[PET-MAD-S 1.6 (machine-learned potential)] Bi1 Cs1 F6 Rb2 (R3, #146): G_Hill = 6.82 GPa, polycrystalline Young's modulus (Hill) = 18.53 GPa, second-order elastic constant C11 = 45.99 GPa, second-order elastic constant C12 = 30.43 GPa, second-order elastic constant C13 = 16.91 GPa, second-order elastic constant C33 = 17.02 GPa
[r²SCAN] Ag2 Pb1 S4 Zn1 (I-4, #82), (001) plane strained biaxially by -0.5%: a-axis lattice constant = 5.809 Å, c-axis length = 11.22 Å, density = 5.409 g/cm3, average nearest-neighbor distance ⟨d_NN⟩ = 2.413 Å, minimum first-shell distance around Ag = 2.540 Å, longest Ag–X distance (X = first-shell neighbor) = 2.542 Å
[r²SCAN] As4 Ga4 In1 P1 (R3m, #160), under biaxial strain of +1.5% in the (0001) plane, other dimensions fixed: strain-induced change in total energy = 5.498 meV per atom, mean in-plane normal stress in the tension-positive convention = 2.428 GPa
[r²SCAN] In2 Mg3 Pd4 (P-3m1, #164), lattice parameters set to Mg3Pd4Al2 values: room-temperature resistivity = 7 uOhm cm
[rSCAN] Cs3 Mo1 Na1 O8 W1 (P3m1, #156) (remark: doubtful: it includes the strain energy of another functional's geometry): heat of formation = -2.3 eV/atom
[revTPSS] Al5 Ta3 (Cmmm, #65): DOS within ~0.2 eV of E_F = 0.488 states/eV per atom
[PBEsol] BaPd (R-3m) (remark: doubtful): DOS within ~0.2 eV of E_F = 0.654 states/eV per atom, Fermi velocity averaged over the Fermi surface = 2.263 10⁵ m/s, direction-averaged Drude plasma frequency = 1.896 eV, ω_p ∥ c = 2.058 eV
[PBEsol] As1 Ga1 In3 P3 (Amm2, #38): heat of formation = -0.2 eV/atom
[HSE06] orthorhombic tridymite (SiO2) (C2221), -1% biaxial strain in the (001) plane: volume = 15 Å³/atom [measured: unstrained SiO2 (C2221): volume 15.08 Å³/atom (diffraction)]
[DD-r2SCANH] B1 Se1 (R-3m, #166): computed band gap = 2.9 eV
[PBEsol] B1 Ti2 (R3m, #160): basal-plane ρ_e-ph at 300 K = 48.20 uOhm cm, phonon contribution to the c-axis resistivity at 300 K = 252.8 uOhm cm, e-ph coupling constant = 0.749, mean free path of electrons at 300 K = 2.954 nm
[r2SCAN+SOC] BaSrCa2Li (P4/mmm): computed band gap = 0.0 eV